Computed values

When L12 Pt$_3$Mn is calculated with LDA, the density of states within about 0.4 eV of the Fermi level is 0.908 states/eV per atom, the spin polarisation near the Fermi level is 42.15 % and the largest spin moment on one atom is 3.498 μB. In the lab, it shows an ordered moment of 3.6 μB (for Mn, 77 K, neutron diffraction with magnetization). When an Ag atom occupying a Pd lattice site in Zn$_3$Pd$_2$PtZr$_3$ (space group P31m, trigonal) (substituted fraction x = 1/6) is calculated with HSE06 (remark: doubtful: it includes the strain energy of another functional's geometry), the substitution energy is 1.8 eV. We ran r2SCAN on a Zn$_2$HgO$_3$(010) slab (space group Fdd2, orthorhombic) (film 10.2 angstroms in thickness) and found that its calculated smallest direct gap is 0.769 eV. When ordered Cs0.5Rb0.5SbS2 (space group C2, #5) is calculated with PET-OMat-S+D3(BJ) (machine-learned potential), the formation energy is -0.8 eV per atom. When a Pb atom occupying an Ag lattice site in MnCu$_2$AgSe$_4$ (space group I-42m, tetragonal) (substituted fraction x = 1/4) is calculated with OFR2 (remark: doubtful: it includes the strain energy of another functional's geometry), the substitution energy is -0.8 eV. When a neutral V-on-Co antisite in VCoSi (space group P-62m) (27-atom cell, from the pure elements) is calculated with PET-OMat-S (machine-learned potential), the formation energy is 0.3 eV. When a ZnCd$_2$Se$_3$(11-20) slab (space group P3m1, trigonal) (film 10.5 angstroms in thickness) is calculated with HSE06, the calculated band gap is 2.3 eV. In experiments on bulk ZnCd2Se3 (alloy, P63mc), the band gap is 1.99 eV (295 K, photoluminescence). When a neutral Mg vacancy (11-fold site) in SrMg6Au4 (space group P-6m2) (33-atom cell, from the pure elements) is calculated with PBEsol, the formation energy is 1.6 eV.